Mg2SbI [P-3m1] by r2SCAN+rVV10 -> formation energy -0.73 eV per atom
Rb4Au3Br [Im-3m] by r2SCAN+rVV10 -> formation energy -0.67 eV per atom
SrHgF4 [C2/c] by r2SCAN meta-GGA -> volume 15.5 Å³ per atom
CsCa2V3O10 [P4/mmm] by r2SCAN meta-GGA -> formation energy -2.75 eV per atom
Li2Rh2PdZn [P-6m2] by DFT (PBEsol) -> phonon-limited resistivity at 300 K 9.7 μΩ cm
1T-zirconium disulfide by r2SCAN meta-GGA -> electronic permittivity 7.53, lowest optical vibration at Γ 158 cm⁻¹, highest vibration at Γ, with the longitudinal shift 347 cm⁻¹, mean frequency of the polar vibrations 159 cm⁻¹; vs observed: electronic permittivity 9.23 (CdI2 type, in the basal plane, 298 K, infrared reflectance)
BaSrIn4P4 [P-3m1], temperature: 300 by Boltzmann equation in PET-OMAD (on a structure that the potential relaxed and DFT didn't) -> mean lattice thermal conductivity at 300 K by the Boltzmann equation in a learned potential 5.30 W/(m K), lattice thermal conductivity in its best direction at 300 K by the Boltzmann equation in a learned potential 6.00 W/(m K), lattice thermal conductivity in its worst direction at 300 K by the Boltzmann equation in a learned potential 4.00 W/(m K), ratio of the best direction's lattice thermal conductivity to the worst's at 300 K by the Boltzmann equation in a learned potential 1.50, mean lattice thermal conductivity with one isotope of each element at 300 K by the Boltzmann equation in a learned potential 5.30 W/(m K), mean width of the phonons, as a share of their frequency, at 300 K by the Boltzmann equation in a learned potential 1.4 %
Te2BrCl [C2/m] by a calculation of effective masses (r2SCAN on HSE06+D3's structure, without spin-orbit coupling) -> mean hole mass 1.60 mₑ, density-of-states mass of the electrons 0.75 mₑ, electron mass in the lightest direction 0.17 mₑ, electron mass in the heaviest direction 7.47 mₑ, electrons' distance to the next band at their edge 0.45 eV, density-of-states mass of the holes 1.91 mₑ
RbGeIBr2 [Amm2] by r2SCAN+rVV10 -> magnetic moment 0.00 μB per atom
Zr5SnSb3 [P6_3/mcm] by r2SCAN meta-GGA -> magnetic moment 0.00 μB per atom
Zn10As2S13 [Cm] by r2SCAN+rVV10 -> volume 20.6 Å³ per atom
RbZr4S8 [I4/m] by r2SCAN+rVV10 -> formation energy -1.80 eV per atom
Bi(CO3)F [P-6m2] by a learned potential -> height above the crystal of the lowest other structure that a search finds, as a learned potential, and not DFT, relaxes both -52 meV per atom
Sc2RuPt [Fm-3m] by r2SCAN meta-GGA -> density 9.52 g/cm³, energy above competing phases 15 meV/atom, states at Fermi level 0.23 per eV per atom
lithium digermanate [Ccc2] by r2SCAN meta-GGA -> electronic permittivity by r2SCAN 2.74
Li3Pb [Fm-3m] by r2SCAN meta-GGA -> magnetic moment 0.00 μB per atom
CaIn2P2 [R-3m] by r2SCAN meta-GGA -> volume 24.9 Å³ per atom; vs observed: CaIn2P2 (P63/mmc): volume 24.39 Å³/atom (90 K, diffraction)
CrS [P42/mmc] by r2SCAN meta-GGA -> magnetic moment 0.00 μB per atom
SnIF [Ama2] by G0W0 with spin-orbit coupling -> calculated band gap 3.55 eV
BaNi2Ge [P6_3/mmc] by DFT (PBEsol) -> phonon-limited resistivity at 300 K along the best direction 15.34 μΩ cm, ratio of the highest to the lowest resistivity by direction 14.46, phonon-limited resistivity at 77 K by Ziman's formula 4.29 μΩ cm, rise of the phonon-limited resistivity with temperature at 300 K 0.35 % per K, Drude lifetime of the electrons at 300 K 9.1 fs, plasma energy in PBEsol 4.93 eV
CaAg2 [Imma] by r2SCAN meta-GGA -> density 6.15 g/cm³, energy above competing phases -27 meV/atom, cohesive energy 2.89 eV/atom, states at Fermi level 0.36 per eV per atom
KCO [I4/mmm] by r2SCAN meta-GGA -> formation energy -0.93 eV per atom
TaNb2Ge [P42/mmc] by anisotropic Eliashberg theory in r2SCAN -> superconducting temperature by anisotropic Eliashberg theory in r2SCAN 17.8 K
Li3SiO3F [Cmc2_1] by at 0 K, r2SCAN -> largest clamped Pockels coefficient r 2.29 pm/V, clamped n³r in the best direction 8.6 pm/V, largest clamped n³r over the permittivity along the field 1.31 pm/V
Rb2(OH)Br [P2_1/m] by r2SCAN+rVV10 -> density 3.49 g/cm³, energy above competing phases 9 meV/atom, cohesive energy 3.32 eV/atom
Ca2SnS4 [Ama2] by r2SCAN, static, by perturbation theory -> powder's static d 10.04 pm/V, static d for like polarisations in the best direction 16.53 pm/V
ScRh6SiP3 [P-6] by r2SCAN meta-GGA -> formation energy -0.99 eV per atom
Ruddlesden–Popper Cs2SnI2Cl2 [I4/mmm] by r2SCAN+rVV10 -> holes' distance to the next band at their edge 1.72 eV, electrons' least distance to the next band, among the states near their edge 0.00 eV, holes' least distance to the next band, among the states near their edge 1.62 eV, distance from the electrons' edge to the other spin's 0.00 eV, distance from the holes' edge to the other spin's 0.00 eV
Na4OI2 [I4/mmm] by r2SCAN, of the electrons alone, at long wavelengths -> refractive index 1.792, birefringence 0.001
Sr2H2S3 [P-3m1] by HSE06+D3 -> magnetic moment 0.00 μB per atom
Cs2TeO3 [P321] by r2SCAN meta-GGA -> density 4.59 g/cm³, energy above competing phases -121 meV/atom, cohesive energy 3.64 eV/atom
Te4S [P3_221] by r2SCAN meta-GGA -> volume 34.2 Å³ per atom